Computed values

Formula	Symmetry	Theory	Volume [Å³ per atom]	observed
Ag5SnSe5	C2/m	r²SCAN	23	-
Ca5AuZn2	I4/mcm	r²SCAN	28	-
NiPtGe2	Pmn21	r²SCAN	15	-
Cu2InS3	Cc	r²SCAN	20	-
LiYSc4S8	R3m	r²SCAN	22	-
Na4Yb2SiP4	Cc	r²SCAN	22	-
CsMnSe2	C2/c	r2SCAN+rVV10	32	-
Mn15CrO32	C2/m	r2SCAN+U	11	-
Ca2NAt	P6_3/mmc	r²SCAN	24	-
K2NaMgF6	Fm-3m	r²SCAN	14	-
PtAlIrO6	P-31c	r²SCAN	10	-
K2CePaS4	P2/m	r2SCAN+rVV10	27	-
TiPt4	P4/mmm	r²SCAN	15	-
SrCa2Zn2	P4/mbm	r²SCAN	30	-
C14H16ClNO2	P21	r2SCAN+rVV10	9	-
AuCrS2	R3m	r²SCAN	18	volume 18.78 Å³/atom (diffraction)
Sr2MgIr4Ge3	P-4m2	r²SCAN	19	-
CaSb3	C2/m	r2SCAN+rVV10	30	-
RuPtP	F-43m	r²SCAN	14	-
TbBe3P3	R-3	r²SCAN	16	-
Cs3NaCr2Br9	P-3m1	r2SCAN+U+rVV10	31	-
YGeF7	P2_1/c	r²SCAN	13	-
NaCaTmBr6	P-31c	r2SCAN+rVV10	31	-
CsMgTiI6	C2	r2SCAN+U+rVV10	45	-